YNiSi3 in Cmmm by r²SCAN (remark: metallic, and in good metals electrons carry most of the heat) → κ_e (Wiedemann–Franz, 300 K) 25 W/(m K), B/G ratio 1.36, P-wave velocity V_P 7.31 km s⁻¹, shear-wave speed c_s 4.45 km s⁻¹, average elastic wave velocity v_m 4.92 km s⁻¹, Θ_D 578 K, theoretical minimum κ_L 1.4 W/(m K) [expt.: Debye temperature = 466 K (orthorhombic Cmmm, single crystal, calorimetric, thermal relaxation calorimetry)]
Cu2In in Fd-3m by r²SCAN (remark: metallic, and in good metals electrons carry most of the heat) → κ_e (Wiedemann–Franz, 300 K) 100 W/(m K), B/G ratio 2.15, P-wave velocity V_P 4.60 km s⁻¹, shear-wave speed c_s 2.47 km s⁻¹, average elastic wave velocity v_m 2.75 km s⁻¹, Θ_D 335 K, theoretical minimum κ_L 0.89 W/(m K)
ordered Zr0.5Ti1.5CS in P3m1 by r²SCAN (remark: metallic, and in good metals electrons carry most of the heat) → κ_e (Wiedemann–Franz, 300 K) 40 W/(m K), B/G ratio 1.35, P-wave velocity V_P 8.46 km s⁻¹, shear-wave speed c_s 5.17 km s⁻¹, average elastic wave velocity v_m 5.71 km s⁻¹, Θ_D 718 K, theoretical minimum κ_L 1.9 W/(m K)
Ir5InAl4 in P4/mmm by r²SCAN (remark: metallic, and in good metals electrons carry most of the heat) → κ_e (Wiedemann–Franz, 300 K) 100 W/(m K), B/G ratio 2.09, P-wave velocity V_P 5.24 km s⁻¹, shear-wave speed c_s 2.83 km s⁻¹, average elastic wave velocity v_m 3.16 km s⁻¹, Θ_D 390 K, theoretical minimum κ_L 1.0 W/(m K)
CaY2Ru in P4/mmm by r²SCAN (remark: metallic, and in good metals electrons carry most of the heat) → κ_e (Wiedemann–Franz, 300 K) 58 W/(m K), B/G ratio 2.02, P-wave velocity V_P 4.12 km s⁻¹, shear-wave speed c_s 2.25 km s⁻¹, average elastic wave velocity v_m 2.51 km s⁻¹, Θ_D 244 K, theoretical minimum κ_L 0.51 W/(m K)
Hf2Ti2C3 in C2/m by r²SCAN (remark: metallic, and in good metals electrons carry most of the heat) → κ_e (Wiedemann–Franz, 300 K) 36 W/(m K), B/G ratio 1.29, P-wave velocity V_P 6.67 km s⁻¹, shear-wave speed c_s 4.11 km s⁻¹, average elastic wave velocity v_m 4.54 km s⁻¹, Θ_D 574 K, theoretical minimum κ_L 1.5 W/(m K)
NdIrGe in Pnma by r²SCAN (remark: metallic, and in good metals electrons carry most of the heat) → κ_e (Wiedemann–Franz, 300 K) 13 W/(m K), B/G ratio 3.06, P-wave velocity V_P 4.07 km s⁻¹, shear-wave speed c_s 1.94 km s⁻¹, average elastic wave velocity v_m 2.18 km s⁻¹, Θ_D 239 K, theoretical minimum κ_L 0.60 W/(m K)
CaZrPd2 in P4/mmm by r²SCAN (remark: metallic, and in good metals electrons carry most of the heat) → κ_e (Wiedemann–Franz, 300 K) 42 W/(m K), B/G ratio 2.53, P-wave velocity V_P 4.28 km s⁻¹, shear-wave speed c_s 2.18 km s⁻¹, average elastic wave velocity v_m 2.44 km s⁻¹, Θ_D 265 K, theoretical minimum κ_L 0.64 W/(m K)
CaLaMgGa in F-43m by r²SCAN (remark: metallic, and in good metals electrons carry most of the heat) → κ_e (Wiedemann–Franz, 300 K) 23 W/(m K), B/G ratio 1.53, P-wave velocity V_P 4.28 km s⁻¹, shear-wave speed c_s 2.53 km s⁻¹, average elastic wave velocity v_m 2.80 km s⁻¹, Θ_D 275 K, theoretical minimum κ_L 0.57 W/(m K)
Sr2PtIrN2 in Pmmm by r²SCAN (remark: metallic, and in good metals electrons carry most of the heat) → κ_e (Wiedemann–Franz, 300 K) 170 W/(m K), B/G ratio 2.14, P-wave velocity V_P 4.60 km s⁻¹, shear-wave speed c_s 2.47 km s⁻¹, average elastic wave velocity v_m 2.76 km s⁻¹, Θ_D 309 K, theoretical minimum κ_L 0.75 W/(m K)
TiWRh6 in P-6m2 by r²SCAN (remark: metallic, and in good metals electrons carry most of the heat) → κ_e (Wiedemann–Franz, 300 K) 53 W/(m K), B/G ratio 1.99, P-wave velocity V_P 6.13 km s⁻¹, shear-wave speed c_s 3.36 km s⁻¹, average elastic wave velocity v_m 3.75 km s⁻¹, Θ_D 463 K, theoretical minimum κ_L 1.2 W/(m K)
body-centered cubic elemental potassium by r²SCAN (remark: metallic, and in good metals electrons carry most of the heat) → κ_e (Wiedemann–Franz, 300 K) 210 W/(m K), B/G ratio 2.71, P-wave velocity V_P 2.47 km s⁻¹, shear-wave speed c_s 1.23 km s⁻¹, average elastic wave velocity v_m 1.38 km s⁻¹, Θ_D 97 K, theoretical minimum κ_L 0.15 W/(m K) [expt.: longitudinal speed of sound = 2600 m/s, transverse speed of sound = 1230 m/s (at 12 MHz), Debye temperature = 100 K (approximate value)]